Computed values

When VMoO₅ in P4/n is calculated with PBE+D3 (remark: D3 may have made this false), the formation energy is -2.12 eV/atom.
When trirutile CoSb₂O₆ is calculated with rVV10, the theoretical band gap is 0.00 eV. When CoSb2O6 (P42/mnm) is measured, the optical gap is 1.82 eV (powder, UV-visible spectroscopy).
When BiCu₃S₃ in P2₁2₁2₁ is calculated with B3LYP, the formation energy is -0.35 eV/atom. In experiments on it, the formation enthalpy is -209.9 kJ/mol (298 K, EMF).
When delafossite CuAlO₂ in R3̄m is calculated with HSE06+D3, the electronic permittivity is 4.62. In the lab, CuAlO2 (R-3m) shows an electronic permittivity of 3.6 (single crystal, along c, refractive index from interference fringes).
We ran HSE06+D3 on AlB2-type TaB₂ and found that its volume is 8.8 Å³/atom. In the lab, TaB2 (P6/mmm) shows a volume of 8.93 Å³/atom (diffraction).
We ran G0W0 from r2SCAN on CsYZnSe3 in Cmcm (on the r2SCAN+rVV10 structure) and found that its theoretical band gap is 3.84 eV. Experimentally, it has a band gap of 2.29 eV ((001) face, optical).
When hcp Mg in P6₃/mmc is calculated with optB86b-vdW, the isotropic shear modulus is 17.9 GPa, the isotropic Young's modulus is 46.1 GPa, the isotropic Poisson's ratio is 0.286, the elastic constant C11 is 61.2 GPa, the elastic constant C12 is 27.7 GPa and the elastic constant C13 is 20.7 GPa. As measured, it has a shear modulus of 17.2 GPa (hcp), a Young's modulus of 44.8 GPa (hcp), a Poisson's ratio of 0.291 (A3, 298 K), a C11 of 59.5 GPa (hexagonal, single crystal, 298 K), a C12 of 26 GPa (hcp, 298 K) and a C13 of 21.8 GPa (hexagonal, single crystal, 298 K).
When SrSn₂Se₄ in Fdd2 is calculated with HSEsol (remark: it relaxed far from the starting structure), the theoretical least direct gap is 1.90 eV.